- TaNbGe4 [F222]: PET-MAD-S 1.6 (machine-learned potential) Voigt–Reuss–Hill shear modulus 102.0 GPa, E<sub>VRH</sub> 244.7 GPa, Poisson's ratio (Voigt–Reuss–Hill average) 0.200, polycrystalline P-wave velocity 5.285 km s⁻¹, polycrystalline shear wave velocity 3.238 km s⁻¹, θ<sub>D</sub> from elastic constants 421.8 K
- strontium lanthanum zirconium oxide SrLa<sub>2</sub>ZrO<sub>6</sub> [P2<sub>1</sub>/c, no. 14]: DFT-PBEsol (remark: doubtful) orientationally averaged effective hole mass (harmonic average) 1.803 m_e
- aluminium thiophosphate [I222, no. 23]: PBE+D3(BJ) lattice parameter a 5.504 Å, b lattice parameter 5.641 Å, lattice constant c 9.115 Å, mass density 2.185 g/cm³, avg. NN distance r<sub>NN</sub> 2.096 Å
- SeO2 [Pmc21]: PBEsol+D3(BJ) computed minimum direct band gap 3.673 eV
- Co-Ag compound CoAg [Pm-3m, no. 221]: SCAN (remark: doubtful: it includes the strain energy of another functional's geometry) heat of formation 0.56 eV per atom
- strontium manganese bismuth oxide SrMn<sub>2</sub>BiO<sub>6</sub> [I4mm, no. 107], -3.6% [100] uniaxial strain, lateral dimensions fixed: DFT (r2SCAN) density of states N(E) averaged over approximately E<sub>F</sub> ± 0.2 eV 0.108 states/eV per atom, spin polarisation of the electronic states near the Fermi level 100 %, maximum atom-resolved spin moment 2.942 Bohr magnetons, uniaxial stress σ (positive in tension) -12.00 GPa
- titanium(IV) carbide [P6<sub>3</sub>/mmc, no. 194], +1% (10-10) biaxial strain: DFT-PBEsol density of states N(E) averaged over approximately E<sub>F</sub> ± 0.2 eV 0.121 states/eV per atom, strain-induced change in total energy 2.267 meV per atom, average in-plane stress (tensile positive) 3.048 GPa
- tin(IV) oxide [I-42d, no. 122]: B3LYP computed minimum direct band gap 4.135 eV [measured: SnO2 (P42/mnm): band gap = 3.6 eV (300 K, optical)]
- Ca-Mg-Bi compound CaMg<sub>2</sub>Bi<sub>2</sub> [P-3m1, no. 164], (0001)-plane biaxial strain: +1%, cell clamped out of plane: DFT (r2SCAN) lowest optical-branch frequency at the BZ center (negative for an imaginary mode) 57.32 cm⁻¹
- elemental gallium [Cmce, no. 64], +2.4% (100) biaxial strain: rSCAN density of states N(E) averaged over approximately E<sub>F</sub> ± 0.2 eV 0.199 states/eV per atom
- cadmium dichloride [R-3m, no. 166], -1% (0001) biaxial strain: PBE+D3(BJ) strain-induced change in total energy 1.292 meV per atom, average in-plane stress (tensile positive) -0.664 GPa
- SSeSn<sub>3</sub>Te [P3m1, no. 156]: DFT (r2SCAN) average volume per atom 28.4 Å³/atom